NaPTeO5 (P-1): calculated and measured properties

Band gap: calculated: LC-ωPBE 10.32 eV; r2SCAN-L 3.97 eV; r2SCAN meta-GGA 4.28 eV; PBEsol+D3(BJ) 3.76 eV; r2SCAN+rVV10 4.18 eV; HSE06 hybrid DFT 5.09 eV; GW (G0W0@r2SCAN) 6.15 eV; SCAN 4.17 eV; GGA-PBEsol 3.69 eV | lab: 3.83 eV (powder, 298 K, UV-vis-NIR diffuse reflectance)